Simulation summary

Compound	Space group	Case	Method	Remark	Result	observed
GaS	R-3m	-	r2SCAN0	-	calculated largest energy gap near the Fermi level 3.286 eV; calculated E_gap (HOMO-LUMO) 3.286 eV	GaS (3-layer polytype, R-3m): band gap 2.55 eV (film, room-temperature photoluminescence)
Cs4Cu2SbBi	Amm2	-	r2SCAN	-	a-axis lattice constant 7.080 angstrom; unit-cell parameter b 11.87 angstrom; lattice parameter c 7.917 angstrom	-
InGaAl3Sb5	R3m	-	RS-DDH	-	calculated largest energy gap near the Fermi level 0.656 eV; calculated E_gap (HOMO-LUMO) 0.656 eV	-
ZnSiAsP	I212121	-	PET-OMAD-S (machine-learned potential)	-	B_0 79 GPa	-
Sn4NiPd(001) slab	P2_1/c	10.2 Å film	HSE06	-	E_vac − E_F 4.2 eV	-
chalcopyrite CuBSe2	I-42d	Sn substituting for Cu, 1 in 8	r2SCAN+rVV10	-	ΔE_sub 3.6 eV	-
Zn2TiO4	P4322	Fe substituting for Ti, 1 in 4	WC	-	cell spin magnetic moment 2 μ_B; largest local spin magnetic moment μ_spin 1.791 μ_B	-
Mg2AuIn	P4/mmm	-	SOGGA	-	DOS within ~0.4 eV of E_F 0.351 states/eV per atom	-
LiNbO3-type ZnGeO3	-	Fe-on-Ge substitution, 1 in 8	r2SCAN	-	ΔE_sub 1.7 eV	-
Zn5MgO6	C2/m	-	r2SCAN	-	cell volume per atom 10 Å3/atom	-
Ta2Zr3Ge3	P6_3/mcm	Y-on-Zr substitution, 1 in 12	r2SCAN	-	ΔE_sub 0.1 eV	-
Ni5Pt7	P2/m	neutral Ni monovacancy (next to 5 Ni and 7 Pt), 24-atom cell, Pt-rich	MACE-MPA-0 (machine-learned potential)	-	formation enthalpy 1.2 eV	-
Sc2C	R-3m	neutral interstitial Sc, 36-atom cell	LDA	-	DOS within ~0.4 eV of E_F 0.774 states/eV per atom	-
BeCsBr3	R3m	Cl-on-Br substitution, 1 in 27	SOGGA11	doubtful: it includes the strain energy of another functional's geometry	ΔE_sub -0.4 eV	-
Y2MgGeO6(11-20) slab	R-3	10.8 Å film	HSE06	-	calculated E_g (direct) 5.049 eV	-
SrMgAu2Ge2	P-3m1	(11-20) surface, 4.4 Å film	TM	doubtful: it includes the strain energy of another functional's geometry	surface energy γ 1.0 J/m2	-
PtTi6Ge2(10-10) slab	P-62m	12.4 Å film	GAM	-	E_vac − E_F 3.9 eV	-
Co3IrIn8	P422	-	PBEsol	-	formation energy -0.1 eV per atom	-
MoSi3C4	P1	-	AM05	-	DOS within ~0.4 eV of E_F 0.339 states/eV per atom	-
PtCuAl	-	(110) film, about 8 Å thick, with Ni for the outermost Cu	PBEsol	-	E_vac − E_F 4.8 eV	-
Zn3PtBa(110) slab	Cmc2_1	8.1 Å film	r2SCAN	-	surface energy γ 0.7 J/m2	-
antiperovskite InLa3N	-	-	LDA	-	DOS within ~0.4 eV of E_F 0.529 states/eV per atom	-
Ga2HgSe2(010) slab	C2/m	3.7 Å film	GW (G0W0@r2SCAN)	-	calculated E_g (direct) 3.306 eV	-
Ga2InPtLa(100) slab	P4/nmm	6.6 Å film	HISS+SOC	-	calculated E_g 0.0 eV	-
InCu2Gd	-	(110)-oriented film, about 9 Å thick, with Hf for the outermost Gd	PBEsol+SOC	-	DOS within ~0.2 eV of E_F 0.644 states/eV per atom; largest local spin magnetic moment μ_spin 6.767 μ_B; maximum on-site orbital magnetic moment (absolute value) 0.058 μ_B	-
ZnSnS2	P6_3mc	2D sheet, 1 layer	HISS	doubtful	electron affinity (EA) 3.1 eV	-
Zr3HfMg2N6(010) slab	C2/m	9.5 Å film	r2SCAN	-	mean NN distance 2.149 angstrom; distance between the top and bottom atomic planes of the slab 7.851 angstrom; separation of the closest pair of atoms 2.107 angstrom	-
PtRu6Ta5(010) slab	Immm	10.2 Å film	PBEsol	-	DOS within ~0.2 eV of E_F 0.607 states/eV per atom	-
tugtupite (AlBeNa4Si4O12Cl)	-	neutral interstitial Si, 46-atom cell	optB86b-vdW	-	cell spin magnetic moment 2 μ_B; largest local spin magnetic moment μ_spin 0.494 μ_B	-
CoPtAl2	P4/mmm	-	r2SCAN+rVV10	-	cell volume per atom 13 Å3/atom	-
GeAl2O4	Ama2	-	HSE06	-	a-axis lattice constant 8.119 angstrom; unit-cell parameter b 9.604 angstrom; lattice parameter c 4.971 angstrom	-
PdIr4Nb5(110) slab	P4/mmm	8.0 Å film	LDA	-	calculated E_g 0.0 eV	-